Simulation summary

monoclinic Cu<sub>5</sub>Zn<sub>2</sub> (#12)
functional: PET-OMat-S (machine-learned potential)
volume: 12.5 Å³ per atom

2H-germanium carbide
functional: PBE+D3(BJ)
volume: 12.2 Å³ per atom

alpha-Sn (Fd-3m)
functional: r2SCAN
volume: 35.4 Å³ per atom
experiment: volume 34.19 Å³/atom (diffraction)

hexagonal CoW (#187)
functional: MACE-MPA-0 (machine-learned potential)
volume: 13.3 Å³ per atom

epsilon-Au<sub>3</sub>In
functional: PET-OMat-S (machine-learned potential)
volume: 18.9 Å³ per atom
experiment: volume 17.98 Å³/atom (diffraction)

orthorhombic ordered W<sub>0.5</sub>Mo<sub>0.5</sub>Se<sub>2</sub> (#51)
functional: rev-vdW-DF2
volume: 20.6 Å³ per atom

hexagonal RuSiW (#189)
functional: PET-OMat-S (machine-learned potential)
volume: 14.2 Å³ per atom

cubic C<sub>2</sub>GeN<sub>4</sub> (#224)
functional: PBE
volume: 23.5 Å³ per atom

1T-TiTe2 (P-3m1)
functional: PBE+D3(BJ)
volume: 25.2 Å³ per atom
experiment: volume 26.76 Å³/atom (diffraction)

trigonal BGaP<sub>2</sub> (#156)
functional: MACE-MPA-0 (machine-learned potential)
volume: 15.7 Å³ per atom

monoclinic ordered K<sub>0.5</sub>Rb<sub>0.5</sub>TaO<sub>3</sub> (#12)
functional: PBEsol
volume: 16.1 Å³ per atom

K4ZnPAs (R3m)
functional: PBEsol
volume: 34.1 Å³ per atom

trigonal Pb<sub>3</sub>S<sub>2</sub>Se (#164)
functional: PBEsol
volume: 26.5 Å³ per atom

tetragonal CoNi<sub>2</sub>Si<sub>6</sub> (#139)
functional: PET-OMat-S (machine-learned potential)
volume: 13.0 Å³ per atom

cubic ordered Mg<sub>0.75</sub>Zn<sub>0.25</sub>O (#221)
functional: PBEsol
volume: 9.5 Å³ per atom

tetragonal ordered Hf<sub>0.5</sub>Ti<sub>0.5</sub>Se<sub>2</sub> (#141)
functional: PET-MAD-S 1.6 (machine-learned potential)
volume: 26.0 Å³ per atom

monoclinic AsP<sub>3</sub>S<sub>12</sub>Zr<sub>2</sub> (#6)
functional: PBE
volume: 26.2 Å³ per atom

cubic zirconium nitride
functional: r2SCAN
volume: 12.1 Å³ per atom
experiment: volume 11.99 Å³/atom (diffraction)

TaNb4Ru5 (C2/m)
functional: r2SCAN
volume: 15.8 Å³ per atom

tetragonal strontium zirconate (#140)
functional: rigid-ion Morse (force field)
volume: 14.1 Å³ per atom
experiment: SrZrO3 (Pnma): volume 13.79 Å³/atom (diffraction)

HfSi2N4 (Cc)
functional: SevenNet-l3i5 (machine-learned potential)
volume: 10.9 Å³ per atom

SnSi3O8 (C2)
functional: rigid-ion Morse (force field)
volume: 14.8 Å³ per atom

tetragonal O<sub>6</sub>SnSr<sub>2</sub>Ti (#87)
functional: PBE
volume: 12.9 Å³ per atom

Ce2SnSiO8 (I-4m2)
functional: PBE
volume: 14.3 Å³ per atom

cubic strontium disilicide
functional: SevenNet-0 (machine-learned potential)
volume: 23.6 Å³ per atom
experiment: volume 23.26 Å³/atom (diffraction)

monoclinic C<sub>5</sub>HfNbTa<sub>3</sub> (#8)
functional: MACE-MPA-0 (machine-learned potential)
volume: 12.0 Å³ per atom

monoclinic ordered In<sub>0.5</sub>Ga<sub>0.5</sub>P<sub>0.5</sub>Sb<sub>0.5</sub> (#6)
functional: MACE-MPA-0 (machine-learned potential)
volume: 28.0 Å³ per atom

jervisite (NaO<sub>6</sub>ScSi<sub>2</sub>)
functional: MACE-MPA-0 (machine-learned potential)
volume: 11.8 Å³ per atom
experiment: volume 11.38 Å³/atom (298 K, diffraction)

orthorhombic AlInN<sub>5</sub>Sc<sub>2</sub>Y (#44)
functional: r2SCAN
volume: 11.8 Å³ per atom

orthorhombic Mo<sub>2</sub>W (#65)
functional: PET-OMAD-S (machine-learned potential)
volume: 15.5 Å³ per atom

orthorhombic ordered ZnSe<sub>0.5</sub>Te<sub>0.5</sub> (#31)
functional: Stillinger-Weber (force field)
volume: 25.6 Å³ per atom

Zn5SeTe4 (I-4)
functional: PET-MAD-S 1.6 (machine-learned potential)
volume: 27.3 Å³ per atom